Calculated properties

Task: estimate the PBE result for a Ga3Al2NP4(11-20) slab (R3m) (7.5 Å thick film).
Answer: ionization energy 5.6 eV

Q: What does WC give for an ordered GeS0.5Te0.5(010) slab (Cm) (8.1 Å thick film)?
A: The ionization energy is 4.9 eV.

Q: What does PBEsol give for the (110) face of hafnon (hafnium silicate) (9.3 Å thick film)?
A: The ionization energy is 7.9 eV.

Q: What does LDA give for a ScInO3(0001) slab (R-3) (19.4 Å thick film)?
A: The ionization energy is 6.5 eV.

Q: What does r²SCAN+D3(BJ) give for a freestanding sheet of paraguanajuatite (bismuth selenide) (2L)?
A: The ionization energy is 5.9 eV.

Task: estimate the rev-vdW-DF2 result for a (0001) thin film of magnesium titanate (with a thickness of about 9 Å).
Answer: ionization energy 4.6 eV

Task: estimate the HSE06 result for the (010) surface of TiO2 (Pnma) (9.2 Å film).
Answer: ionization energy 8.4 eV
Experiment gives TiO2 (anatase, I41/amd) an ionisation energy of 7.3 eV (valence band maximum relative to vacuum).

Q: What does LAK give for a freestanding sheet of HPbOCl (C2/m) (1 monolayer)?
A: The ionization energy is 6.2 eV.

Q: What does HSE06 give for an ordered AlP0.5As0.5(100) slab (P-4m2) (9.9 Å thick film)?
A: The ionization energy is 5.9 eV.

Task: estimate the r2SCAN result for a (001) thin film of copper(I) sulfide (thickness ~8 Å, Ag replacing the outermost Cu atoms).
Answer: ionization energy 3.9 eV

Q: What does PBE give for a Na2ZnGeO4(010) slab (C2/m) (4.5 Å thick film)?
A: The ionization energy is 4.1 eV.

Q: What does PBE+D3(BJ) give for a sheet of WS2 (P63/mmc) (3 layers)?
A: The ionization energy is 5.1 eV.
Measurements on WS2 (R3m) find an ionisation energy of 5.74 eV (film, 1 layer).